Task: estimate the PBE+U result for Nd2EuS4 (space group I-42d, No. 122).
Answer: lattice constant a 8.673 Å and lattice constant c 8.652 Å

Q: What does GGA-PBEsol give for ordered In0.5Al0.5N (space group I-42d, No. 122) (+1.2% equibiaxial strain in (001))?
A: The lattice constant a is 4.756 Å, the lattice constant c is 9.066 Å, the density is 5.500 g/cm³, the mean distance to the nearest neighbour is 1.970 Å, the shortest distance from Al to its first shell of neighbours is 1.905 Å and the longest distance from Al to its first shell of neighbours is 1.905 Å.

Q: What does GGA-PBE give for In2GaAl3N6 (space group Cm) (-3.6% biaxial strain in the (001) plane)?
A: The lattice constant a is 11.71 Å, the lattice constant b is 3.155 Å, the lattice constant c is 7.966 Å, the density is 5.402 g/cm³, the mean distance to the nearest neighbour is 1.926 Å and the shortest distance from Ga to its first shell of neighbours is 1.950 Å.

Task: estimate the r²SCAN result for Sn2CuAu (space group R3, No. 146) (+2% equibiaxial strain in (0001)).
Answer: lattice constant a 7.549 Å, lattice constant c 15.65 Å, density 9.634 g/cm³, mean distance to the nearest neighbour 2.651 Å, shortest distance from Cu to its first shell of neighbours 2.464 Å and longest distance from Cu to its first shell of neighbours 2.928 Å

Q: What does r²SCAN give for AuSn8Sb (space group C222)?
A: The lattice constant a is 6.508 Å, the lattice constant b is 12.59 Å, the lattice constant c is 6.734 Å, the density is 7.637 g/cm³, the mean distance to the nearest neighbour is 2.931 Å and the shortest distance from Au to its first shell of neighbours is 2.870 Å.

Q: What does r²SCAN give for CuAl2-type Mo2B (+2% equibiaxial strain in (001))?
A: The lattice constant a is 5.656 Å, the lattice constant c is 4.676 Å, the density is 9.000 g/cm³, the mean distance to the nearest neighbour is 2.382 Å, the shortest distance from Mo to its first shell of neighbours is 2.404 Å and the longest distance from Mo to its first shell of neighbours is 3.025 Å.
When unstrained Mo2B (tetragonal, I4/mcm) is measured, a = 5.543 Å and the density is 9.26 g/cm³.

Task: estimate the GGA-PBE result for SnHgSTe (space group P4/mmm, No. 123) (at a pressure of 1.5 GPa).
Answer: lattice constant a 4.114 Å, lattice constant c 6.268 Å, density 7.495 g/cm³, mean distance to the nearest neighbour 2.909 Å and mean distance from the Sn site to its 6 nearest neighbours 2.984 Å

Task: estimate the GGA-PBEsol result for ordered W0.5Mo0.5O3 (space group Pmm2, No. 25) (-4.5% equibiaxial strain in (001)).
Answer: lattice constant a 3.600 Å, lattice constant b 7.161 Å, lattice constant c 4.248 Å, density 5.697 g/cm³, mean distance to the nearest neighbour 1.783 Å and shortest distance from W to its first shell of neighbours 1.735 Å

Q: What does GGA-PBEsol give for post-perovskite IrCaO3 (+0.8% equibiaxial strain in (001))?
A: The lattice constant a is 3.202 Å, the lattice constant b is 9.757 Å, the lattice constant c is 7.223 Å, the density is 8.251 g/cm³, the mean distance to the nearest neighbour is 2.067 Å and the shortest distance from O to its first shell of neighbours is 1.965 Å.
Experimentally, IrCaO3 (Cmcm) has a = 3.135, b = 9.876, c = 7.295 Å (2 K, diffraction, on the paper's own axes).

Task: estimate the GGA-PBEsol result for Zr2HfSiO8 (space group P-42m, No. 111) (at a pressure of 7.5 GPa).
Answer: lattice constant a 4.951 Å, lattice constant c 4.945 Å, density 7.082 g/cm³, mean distance to the nearest neighbour 1.883 Å and mean distance from the Si site to its 4 nearest neighbours 1.675 Å

Task: estimate the GGA-PBE result for Mn2Lu3C6 (space group P6_3/m, No. 176).
Answer: lattice constant a 7.995 Å and lattice constant c 4.842 Å

Task: estimate the GGA-PBEsol result for ordered TaGa0.5Al0.5 (space group Pmmm, No. 47) (-0.75% equibiaxial strain in (001)).
Answer: lattice constant a 2.788 Å, lattice constant b 4.102 Å, lattice constant c 5.632 Å, density 11.82 g/cm³, mean distance to the nearest neighbour 2.788 Å and shortest distance from Al to its first shell of neighbours 2.788 Å

Q: What does GGA-PBE give for ordered In0.75Ga0.25P (space group Cm, No. 8) (-1% equibiaxial strain in (100))?
A: The lattice constant a is 15.34 Å, the lattice constant b is 4.082 Å, the lattice constant c is 7.078 Å, the density is 4.538 g/cm³, the mean distance to the nearest neighbour is 2.473 Å and the shortest distance from In to its first shell of neighbours is 2.520 Å.

Q: What does GGA-PBEsol give for VTiO4 (space group P-42_1m, No. 113) ([110] axis strained uniaxially by +3%)?
A: The lattice constant a is 4.624 Å, the lattice constant c is 5.739 Å, the density is 4.409 g/cm³, the mean distance to the nearest neighbour is 1.865 Å, the shortest distance from V to its first shell of neighbours is 1.803 Å and the longest distance from V to its first shell of neighbours is 2.027 Å.

Task: estimate the GGA-PBEsol result for MgZn2O3 (space group P3m1) (-3% biaxial strain in the (0001) plane).
Answer: lattice constant a 3.155 Å, lattice constant c 15.94 Å, density 4.908 g/cm³, mean distance to the nearest neighbour 1.949 Å, shortest distance from Zn to its first shell of neighbours 1.953 Å and longest distance from Zn to its first shell of neighbours 1.961 Å

Task: estimate the GGA-PBE result for B2 PdMn (space group Pm-3m, No. 221).
Answer: lattice constant a 3.107 Å, density 8.934 g/cm³ and mean distance to the nearest neighbour 2.691 Å
Experiment gives it a = 3.15 Å (diffraction).

Task: estimate the GGA-PBEsol result for Ge5Si3 (space group P3m1) (+2.4% uniaxial strain along [1-100]).
Answer: lattice constant a 3.999 Å, lattice constant c 12.86 Å, density 4.233 g/cm³, mean distance to the nearest neighbour 2.405 Å, shortest distance from Ge to its first shell of neighbours 2.390 Å and longest distance from Ge to its first shell of neighbours 2.471 Å

Task: estimate the r²SCAN result for Ta3NbC4 (space group C2/m) (+3% biaxial strain in the (001) plane).
Answer: lattice constant a 10.80 Å, lattice constant b 3.254 Å, lattice constant c 5.392 Å, density 12.17 g/cm³, mean distance to the nearest neighbour 2.224 Å and shortest distance from Ta to its first shell of neighbours 2.217 Å

Task: estimate the GGA-PBEsol result for tetragonal perovskite TiBaO3.
Answer: lattice constant a 3.959 Å, lattice constant c 4.036 Å, density 6.120 g/cm³, mean distance to the nearest neighbour 2.089 Å and longest distance from O to its first shell of neighbours 1.984 Å
In experiments on it, a = 3.996, c = 4.03 Å (tetragonal perovskite, polycrystal, XRD) and the density is 6.017 g/cm³.

Q: What does GGA-PBEsol give for AlScO3 (space group R32, No. 155) (at a pressure of 8 GPa)?
A: The lattice constant a is 5.017 Å, the lattice constant c is 13.36 Å, the density is 4.102 g/cm³, the mean distance to the nearest neighbour is 1.932 Å, the shortest distance from Al to its first shell of neighbours is 1.887 Å and the longest distance from Al to its first shell of neighbours is 1.969 Å.
When AlScO3 (perovskite, Pnma) at ambient pressure is measured, the density is 4.28 g/cm³.

Task: estimate the GGA-PBEsol result for Ni3La (space group R-3m, No. 166).
Answer: lattice constant a 4.966 Å, lattice constant c 24.64 Å, density 8.945 g/cm³, mean distance to the nearest neighbour 2.553 Å, shortest distance from Ni to its first shell of neighbours 2.438 Å and longest distance from Ni to its first shell of neighbours 2.552 Å
When Ni3La (R-3m) is measured, a = 5.084, c = 25.106 Å.

Q: What does GGA-PBE give for ordered InAs0.75P0.25 (space group P-43m, No. 215)?
A: The lattice constant a is 6.133 Å, the density is 5.148 g/cm³, the mean distance to the nearest neighbour is 2.633 Å, the shortest distance from As to its first shell of neighbours is 2.671 Å and the longest distance from As to its first shell of neighbours is 2.671 Å.

Task: estimate the GGA-PBE result for CaFCl (space group P6_3/mmc, No. 194).
Answer: lattice constant a 3.926 Å, lattice constant c 8.414 Å, density 2.795 g/cm³, mean distance to the nearest neighbour 2.542 Å, shortest distance from Cl to its first shell of neighbours 3.092 Å and longest distance from Cl to its first shell of neighbours 3.092 Å

Q: What does GGA-PBEsol give for ordered Cd0.5Hg0.5Te (space group R3m, No. 160)?
A: The lattice constant a is 4.604 Å, the lattice constant c is 45.01 Å, the density is 6.851 g/cm³, the mean distance to the nearest neighbour is 2.815 Å, the shortest distance from Hg to its first shell of neighbours is 2.816 Å and the longest distance from Hg to its first shell of neighbours is 2.825 Å.

Task: estimate the GGA-PBEsol result for ordered PtNiGe0.5Si1.5 (space group Pm, No. 6).
Answer: lattice constant a 5.394 Å, lattice constant b 3.463 Å, lattice constant c 5.831 Å, density 10.13 g/cm³, mean distance to the nearest neighbour 2.344 Å and β of the conventional cell 90.22 °

Task: estimate the GGA-PBEsol result for Cu2CsBr3 (space group Cmcm, No. 63) (at a pressure of 3 GPa).
Answer: lattice constant a 9.352 Å, lattice constant b 11.49 Å, lattice constant c 5.471 Å, density 5.646 g/cm³, mean distance to the nearest neighbour 2.587 Å and shortest distance from Cu to its first shell of neighbours 2.406 Å
Experiment gives Cu2CsBr3 (Cmcm) a = 9.871, b = 12.348, c = 5.813 Å (diffraction, on the paper's own axes).

Task: estimate the GGA-PBEsol result for Sn3Ag2Au (space group Fmm2, No. 42) ([100] axis strained uniaxially by -3%).
Answer: lattice constant a 5.378 Å, lattice constant b 9.693 Å, density 10.14 g/cm³, mean distance to the nearest neighbour 2.819 Å, shortest distance from Au to its first shell of neighbours 2.869 Å and longest distance from Au to its first shell of neighbours 2.927 Å

Q: What does GGA-PBEsol give for ordered Hf0.25Zr0.25Ti0.5O2 (space group Pmm2, No. 25) (at a pressure of 2.5 GPa)?
A: The lattice constant a is 3.447 Å, the lattice constant b is 3.483 Å, the lattice constant c is 10.20 Å, the density is 6.692 g/cm³, the mean distance to the nearest neighbour is 1.978 Å and the shortest distance from Hf to its first shell of neighbours is 2.009 Å.

Task: estimate the GGA-PBEsol result for scrutinyite-type SnO2.
Answer: lattice constant a 4.747 Å, lattice constant b 5.757 Å, lattice constant c 5.254 Å, density 6.971 g/cm³ and mean distance to the nearest neighbour 2.043 Å
Experimentally, SnO2 (Pbcn) has a = 4.714, b = 5.727, c = 5.214 Å (powder, X-ray diffraction, on the paper's own axes). Experimentally, SnO2 (tetragonal, P42/mnm) has a density of 6.9 g/cm³.

Task: estimate the r²SCAN result for Cd6SeSTe4 (space group P3, No. 143) ([1-100] axis strained uniaxially by +1.2%).
Answer: lattice constant a 7.858 Å, lattice constant c 7.357 Å, density 5.519 g/cm³, mean distance to the nearest neighbour 2.691 Å, shortest distance from S to its first shell of neighbours 2.557 Å and longest distance from S to its first shell of neighbours 2.603 Å

Task: estimate the PBE+D3(BJ) result for VMoS2Se2 (space group P3m1, No. 156).
Answer: lattice constant a 3.214 Å, lattice constant c 24.28 Å, density 5.641 g/cm³ and mean distance to the nearest neighbour 2.425 Å

Task: estimate the GGA-PBE result for SrCoSn (space group Pnma).
Answer: lattice constant a 7.957 Å, lattice constant b 4.800 Å and lattice constant c 7.249 Å